DFT results

Task: estimate the r2SCAN0 result for C$_\text{N}$ (site 4 of 4) in monoclinic Y$_6$ScInN$_8$ (yttrium scandium indium nitride) [P2/m] (x_C = 6.25%) (remark: doubtful: a hybrid seldom loses a moment, so this one has probably kept a false state from its start).
Answer: computed widest gap near the Fermi level 1.131 eV, computed gap between filled and empty levels 0.000 eV, net spin moment of the cell 0.001 μB and largest spin moment on one atom 0.001 μB

Q: What does rev-vdW-DF2 give for Na$_\text{Pd}$ in pyrite-type PdN$_2$ [Pa$\bar{3}$] (1 out of 8)?
A: The computed widest gap near the Fermi level is 0.303 eV and the computed gap between filled and empty levels is 0.000 eV.

Task: estimate the DD-r2SCANH result for Zn2WO4 [C2/c].
Answer: computed widest gap near the Fermi level 2.166 eV and computed gap between filled and empty levels 2.166 eV

Task: estimate the HSE12s result for Sr substituting for La (site 2 of 3) in La2O3 [R-3] (1 in 12).
Answer: computed widest gap near the Fermi level 4.749 eV, computed gap between filled and empty levels 0.000 eV, net spin moment of the cell 1 μB and largest spin moment on one atom 0.162 μB
In experiments on undoped La2O3 (P-3m1), the band gap is 5.7 eV.

Q: What does DFT-PBEsol give for P substituting for O (site 1 of 2) in La3YO6 [R-3] (1 in 24)?
A: The computed widest gap near the Fermi level is 1.953 eV and the computed gap between filled and empty levels is 0.448 eV.

Q: What does DFT-HSE06 give for I$_\text{Cl}$ in double perovskite BiNaCs$_2$Cl$_6$ (1 out of 18)?
A: The computed widest gap near the Fermi level is 4.447 eV and the computed gap between filled and empty levels is 4.447 eV.
In experiments on undoped BiNaCs2Cl6 (Fm-3m), the optical gap is 3.42 eV (UV-vis absorption).

Task: estimate the r2SCAN+rVV10 result for B-Nb$_2$O$_5$.
Answer: computed widest gap near the Fermi level 3.083 eV and computed gap between filled and empty levels 3.083 eV
When Nb2O5 (amorphous) is measured, the band gap is 3.4 eV.

Task: estimate the DFT-HSE06 result for Sb$_\text{Se}$ (site 5 of 6) in a sheet of Pt$_2$SSe$_3$ (x_Sb = 5.56%).
Answer: computed widest gap near the Fermi level 1.643 eV and computed gap between filled and empty levels 0.000 eV